r2SCAN+rVV10 run on SrSn5Te7 in Cmcm finished: cell volume per atom = 32.5 Å³ per atom
r²SCAN run on ZrPdAu in I4mm finished: cell volume per atom = 17.9 Å³ per atom
r²SCAN run on HoAuGe in P6₃mc finished: cell volume per atom = 20.5 Å³ per atom [experiment: volume 20.22 Å³/atom (diffraction)]
r²SCAN run on ScFe₆Al₆ in Immm finished: cell volume per atom = 13.7 Å³ per atom
r²SCAN run on Li₃Tb₂ErSe₆ in C2/m finished: cell volume per atom = 23.1 Å³ per atom
r2SCAN+U run on Ag₃FeCl₂F₆ in C2/m finished: cell volume per atom = 16.1 Å³ per atom
r²SCAN run on HfTa₂Ru₃ in Cmmm finished: cell volume per atom = 16.1 Å³ per atom
r²SCAN run on La₆FeIn₂ in P-62m finished: cell volume per atom = 32.0 Å³ per atom
r2SCAN+U run on Mn₄OF₆ in P4₂/nmc finished: cell volume per atom = 12.0 Å³ per atom
r²SCAN run on ZrCrB in P4/nmm finished: cell volume per atom = 12.8 Å³ per atom
r²SCAN run on BiMgTaO5 in Pbca finished: cell volume per atom = 12.8 Å³ per atom
r²SCAN run on Rb₂ScInO₄ in P-3m1 finished: cell volume per atom = 15.1 Å³ per atom
r²SCAN run on SrAg2In2 in C2/m finished: cell volume per atom = 25.9 Å³ per atom
r2SCAN+U run on FeSc2TiO6 in P1 finished: cell volume per atom = 11.1 Å³ per atom
r²SCAN run on filled skutterudite PrFe₄Sb₁₂ finished: cell volume per atom = 22.8 Å³ per atom
r2SCAN+rVV10 run on Cs2RbOCl in Cmcm finished: cell volume per atom = 32.5 Å³ per atom
r²SCAN run on Na₂HoMoO₄(PO₄) in Ibca finished: cell volume per atom = 14.2 Å³ per atom
r2SCAN+rVV10 run on C₄H₇N₅O₂ in P2₁/c finished: cell volume per atom = 8.8 Å³ per atom [experiment: volume 9.25 Å³/atom (153 K, diffraction)]
r²SCAN run on Zr2W4Zn3C3 in C2/c finished: cell volume per atom = 13.9 Å³ per atom
r²SCAN run on V₄WMn₅ in P4/mmm finished: cell volume per atom = 13.3 Å³ per atom
r²SCAN run on AgRhO₃ in R-3 finished: cell volume per atom = 12.2 Å³ per atom
r²SCAN run on LaInGaSn in Pmmm finished: cell volume per atom = 25.6 Å³ per atom
r2SCAN+rVV10 run on Pb₂SbI in R-3m finished: cell volume per atom = 35.6 Å³ per atom
r²SCAN run on Y₂IrPtIn₄ in Amm2 finished: cell volume per atom = 21.9 Å³ per atom
r2SCAN+U run on SrCuRuO₅ in C2/c finished: cell volume per atom = 12.6 Å³ per atom
r²SCAN run on PaMnH₅ in Immm finished: cell volume per atom = 7.7 Å³ per atom
r2SCAN+rVV10 run on Rb₂CaNpTe₄ in P2/m finished: cell volume per atom = 37.9 Å³ per atom
r²SCAN run on Sc2Pd3Ge2 in C2/m finished: cell volume per atom = 17.0 Å³ per atom
r²SCAN run on BaPd₂SnS₄ in I-42m finished: cell volume per atom = 22.9 Å³ per atom
r²SCAN run on Cs2PtH4F10 in P21/c finished: cell volume per atom = 15.0 Å³ per atom
r²SCAN run on In₁₆Sn₁₂Bi in Cm finished: cell volume per atom = 28.7 Å³ per atom
r²SCAN run on Zr₂CuAuIn₂ in Pm finished: cell volume per atom = 21.3 Å³ per atom